{"formula": "SnSi3C4", "sg": "P3m1", "xc": "PBE0", "calculated min. direct gap [eV]": 4.320}
{"formula": "LaF3", "sg": "Pm-3m", "xc": "AM05", "V/N [A^3/atom]": 25, "measured": "LaF3 (P-3c1): volume = 13.74 Å³/atom (diffraction)"}
{"formula": "Al3Zr10Sb3", "sg": "P-62m", "case": "+1.2% biaxial strain in the (0001) plane", "xc": "AM05", "DOS within ~0.4 eV of EF [states/eV per atom]": 0.646}
{"formula": "LuCs3Br6", "sg": "Fm-3m", "case": "at 0.5 GPa", "xc": "RPBE", "me* [m_e]": 0.36}
{"formula": "BiNbLi2O6", "sg": "R3", "xc": "PET-OMAD-S+D3(BJ) (machine-learned potential)", "B0 [GPa]": 78}
{"formula": "FeRuSi4", "sg": "P4/mmm", "xc": "AM05", "formation energy from the elements [eV per atom]": -0.4}
{"formula": "WReMoNbS8", "sg": "Pmm2", "case": "+2% biaxial strain in the (010) plane, other dimensions held", "xc": "DFT (LDA)", "DOS within ~0.4 eV of EF [states/eV per atom]": 0.337, "E_strained − E_unstrained [meV per atom]": 10.03, "mean in-plane stress σ∥ (positive = tensile) [GPa]": 4.703}
{"formula": "Ga4P2AsSb", "sg": "P-42m", "case": "on the lattice of In4P2AsSb", "xc": "GFN1-xTB (tight binding)", "elastic constant C44 [GPa]": 26.40, "Poisson's ratio (Voigt–Reuss–Hill average)": 0.158, "speed of sound (longitudinal, polycrystalline) [km/s]": 3.895, "polycrystalline transverse sound velocity [km/s]": 2.482, "θD from the mean sound velocity [K]": 265.4}
{"formula": "NiAgSrF6", "sg": "P-31c", "xc": "PBE+U", "net magnetic moment μ [μB per atom]": 0.1}
{"formula": "Ga2In3Sb5", "sg": "R3m", "case": "-2% biaxial strain in the (0001) plane", "xc": "MACE-MPA-0 (machine-learned potential)", "E_strained − E_unstrained [meV per atom]": 7.901, "mean in-plane stress σ∥ (positive = tensile) [GPa]": -1.920}
{"formula": "PbGa4Si", "sg": "R3m", "case": "+1% uniaxial strain along [0001]", "xc": "PET-OMat-S (machine-learned potential)", "V/N [A^3/atom]": 22}
{"formula": "Mg5S3Se2", "sg": "R3m", "xc": "PET-MAD-S 1.6 (machine-learned potential)", "GH [GPa]": 19.09, "isotropic Young's modulus in the Voigt–Reuss–Hill (VRH) scheme [GPa]": 51.13, "elastic constant C11 [GPa]": 81.40, "elastic constant C12 [GPa]": 43.47, "elastic constant C13 [GPa]": 34.61, "elastic constant C33 [GPa]": 89.01}
{"formula": "orthorhombic CaCl2", "sg": "Pnnm", "xc": "PBEsol+D3(BJ)", "calculated min. direct gap [eV]": 5.329, "measured": "band gap = 10.5 eV (single crystal, XPS and quantum yield)"}
{"formula": "Ge2ZrTiO6", "sg": "Pmm2", "xc": "DFT-PBEsol", "unit-cell parameter a [angstrom]": 3.855, "unit-cell edge length b [angstrom]": 7.644, "lattice parameter c [angstrom]": 4.439, "mass density [g cm⁻³]": 4.828, "mean nearest-neighbour distance [angstrom]": 1.944}
{"formula": "NbTaMgO6", "sg": "P-421m", "case": "-0.8% uniaxial strain along [001]", "xc": "DFT-r2SCAN", "E_strained − E_unstrained [meV per atom]": 0.764, "σ (uniaxial, tension positive) [GPa]": -2.700}
{"formula": "TaNb3O8", "sg": "C222", "case": "+1% biaxial strain in the (100) plane", "xc": "DFT-r2SCAN", "V/N [A^3/atom]": 12}
{"formula": "orthorhombic SiSe2", "sg": "Ibam", "case": "+1.5% biaxial strain in the (001) plane, other dimensions held", "xc": "rev-vdW-DF2", "remark": "without LO-TO splitting", "maximum zone-center phonon frequency (no LO-TO splitting) [cm^-1]": 485, "measured": "unstrained SiSe2 (bulk chain structure of edge-sharing tetrahedra, Ibam): highest zone-centre phonon = 515 cm⁻¹ (Raman)"}
{"formula": "AlInFe4B4", "sg": "Cmmm", "xc": "PET-OMat-S (machine-learned potential)", "remark": "not the ground state", "GH [GPa]": 80.01, "isotropic Young's modulus in the Voigt–Reuss–Hill (VRH) scheme [GPa]": 209.3, "Poisson's ratio (Voigt–Reuss–Hill average)": 0.308, "speed of sound (longitudinal, polycrystalline) [km/s]": 6.456, "polycrystalline transverse sound velocity [km/s]": 3.399, "θD from the mean sound velocity [K]": 528.9}
{"formula": "Al6VY", "sg": "Cmmm", "case": "Amm2 order with 80% unlike pairs", "xc": "DFT-PBEsol", "V/N [A^3/atom]": 17}
{"formula": "IrAl2", "sg": "P4/mmm", "case": "+3% biaxial strain in the (001) plane, other dimensions held", "xc": "DFT-r2SCAN", "DOS within ~0.2 eV of EF [states/eV per atom]": 0.280, "⟨vF⟩ [10⁵ m/s]": 9.268}
{"formula": "Hf2TiC2N", "sg": "P3m1", "xc": "DFT-r2SCAN", "V/N [A^3/atom]": 11}
{"formula": "BaGa2As2", "sg": "P21/c", "xc": "DFT-PBEsol", "unit-cell parameter a [angstrom]": 7.446, "unit-cell edge length b [angstrom]": 9.862, "lattice parameter c [angstrom]": 7.623, "mass density [g cm⁻³]": 5.610, "mean nearest-neighbour distance [angstrom]": 2.655, "lattice parameter β (conventional cell) [deg]": 115.5, "measured": "a = 7.495 Å (single crystal, single-crystal X-ray diffraction, on the paper's own axes); BaGa2As2 (phase not stated): density = 5.53 g/cm³ (200 K, calculated from X-ray cell)"}
{"formula": "SiSn", "sg": "P3m1", "xc": "r2SCAN+rVV10", "V/N [A^3/atom]": 27}
{"formula": "V3YO6", "sg": "R3", "xc": "PET-OMat-S (machine-learned potential)", "V/N [A^3/atom]": 12}
{"formula": "MnYO3", "sg": "P63/mmc", "case": "on the lattice of ScMnO3", "xc": "DFT-PBEsol", "mean nearest-neighbour distance [angstrom]": 1.918, "⟨d⟩ from the Y site to its 6 NNs [angstrom]": 2.170}
{"formula": "Li2Fe2TeO6", "sg": "C2/m", "xc": "DFT-r2SCAN", "largest local magnetic moment (spin contribution) [μB]": 3.680}
{"formula": "Ni2CoMgC", "sg": "P4/mmm", "case": "+1.5% shear strain between [100] and [001]", "xc": "DFT-PBEsol", "density of states at the Fermi level [states/eV per atom]": 0.681, "E_strained − E_unstrained [meV per atom]": 0.638, "stress in shear [GPa]": 1.246}
{"formula": "Ge2SbInTe5", "sg": "P3m1", "case": "-2.4% biaxial strain in the (0001) plane", "xc": "DFT-PBEsol", "DOS within ~0.4 eV of EF [states/eV per atom]": 0.284}
{"formula": "Pb3SSe2", "sg": "Immm", "xc": "DFT (LDA)", "calculated energy gap [eV]": 0.0}
{"formula": "VRuLa2O6", "sg": "P4/mmm", "case": "at 2.5 GPa", "xc": "DFT-PBE", "V/N [A^3/atom]": 12}
{"formula": "InAg3", "sg": "Pm-3m", "case": "on the lattice of Mg3In", "xc": "WC", "DOS within ~0.2 eV of EF [states/eV per atom]": 0.380, "⟨vF⟩ [10⁵ m/s]": 10.68}
{"formula": "Ta2MoHg", "sg": "Fm-3m", "case": "at 12 GPa", "xc": "PET-OMat-S (machine-learned potential)", "lowest Γ-point phonon frequency excluding acoustic modes (imaginary reported as negative) [cm^-1]": 120.0}